First-principles data

## GaTe (gallium monotelluride), isolated sheet
PBE results
ionization energy: 5.3 eV

## Al$_4$PSb$_3$ (#25), -1% biaxial strain parallel to (001)
revPBE+D3 results
electron effective mass: 0.23 electron masses

## CoGeNi$_3$Si$_3$ (#6)
PBEsol results
formation energy: -0.5 eV per atom

## HfO$_6$SnSr$_2$ (#225), external pressure of 4 GPa
r²SCAN results
hole mass (harmonic mean over directions): 1.170 m_e

## AsGePZn$_2$ (#99)
PBE results
density: 4.942 g/cm³
mean distance to the nearest neighbour: 2.534 Å
lattice constant a: 4.066 Å
lattice constant c: 6.288 Å
mean distance from the Ge site to its 9 nearest neighbours: 2.950 Å

## Mg$_3$S$_3$SeZn (#6)
r²SCAN results
hole mass (harmonic mean over directions): 0.564 m_e

## CCd$_2$Na$_4$S$_2$ (#123)
LDA results
computed band gap: 0.0 eV

## Pb$_2$SSe (#59), external pressure of 1.5 GPa
rVV10 results
computed band gap: 0.3 eV
measured: PbS0.5Se0.5 (alloy, Fm-3m) at ambient pressure: band gap = 0.33 eV (300 K)

## CuInSn (I4mm)
AM05 results
volume: 20 Å³ per atom

## α-Zr (P63/mmc), at 8 GPa
PBEsol results
change in volume: -7.112 %

## PTaO4 (Cmmm)
PBEsol results
lowest optical phonon at the zone centre (negative if imaginary): 120.9 cm⁻¹

## KLaO$_6$Sn$_2$ (#123), uniaxial strain ε = +1% along [001]
PBEsol results
remark: doubtful
hole mass (harmonic mean over directions): 1.993 m_e

## karrooite (MgTi2O5) (Cmcm), +1% biaxial strain in the (001) plane
PET-MAD-S 1.6 (machine-learned potential) results
volume: 12 Å³ per atom
measured: unstrained MgTi2O5 (Cmcm): volume = 11.37 Å³/atom (diffraction)

## PbS$_5$Sn$_4$ (#139), uniaxial strain ε = +1% along [110]
MACE-MPA-0 (machine-learned potential) results
energy relative to the unstrained cell: 0.831 meV/atom
uniaxial stress, positive in tension: 1.032 GPa

## Ge$_3$O$_8$Si (#148), +1.2% biaxial strain parallel to (0001)
r2SCAN+D3(BJ) results
hole mass (harmonic mean over directions): 0.896 m_e

## VReSe2S2, freestanding sheet, uniaxial strain εyy = +0.5%, y in-plane and ⊥ shortest lattice vector
r²SCAN results
remark: doubtful
ionization energy: 5.5 eV

## Be2Ru (P63/mmc)
PBEsol results
formation energy: -0.3 eV per atom

## CoRu$_3$ (#166)
PBEsol results
mean Fermi velocity: 4.502 10⁵ m/s
spin polarisation near the Fermi level: -11.55 %
Drude plasma energy (mean over directions): 8.368 eV
Drude plasma energy (in the basal plane): 8.837 eV
Drude plasma energy (along c): 7.342 eV
resistivity times mean free path, ρλ (mean over directions): 4.152 10⁻¹⁶ Ω m²

## PtSe$_6$SnV (#156), uniaxial strain ε = +1.5% along [11-20]
rev-vdW-DF2 results
mean transverse strain: -0.578 %

## Al$_2$GaSb$_3$ (#156), external pressure of 1 GPa
PBEsol results
volume: 29 Å³ per atom

## S$_4$SnZr (#115)
PET-MAD-S 1.6 (machine-learned potential) results
elastic constant C11: 73.56 GPa
elastic constant C12: 132.9 GPa
elastic constant C13: 42.07 GPa
elastic constant C33: 73.27 GPa
elastic constant C44: -28.05 GPa

## α-GeTe (R3m), -1% biaxial strain in the (11-20) plane
PBEsol results
remark: without LO-TO splitting
highest zone-center phonon: 119 cm⁻¹
measured: unstrained GeTe (R3m): highest zone-centre phonon = 123 cm⁻¹ (Raman)

## Bi$_2$LiPPt$_4$ (#123)
MACE-MPA-0 (machine-learned potential) results
remark: without LO-TO splitting
highest zone-center phonon: 289 cm⁻¹

## NbS$_2$Se$_2$W (#156)
rev-vdW-DF2 results
remark: without LO-TO splitting
highest zone-center phonon: 391 cm⁻¹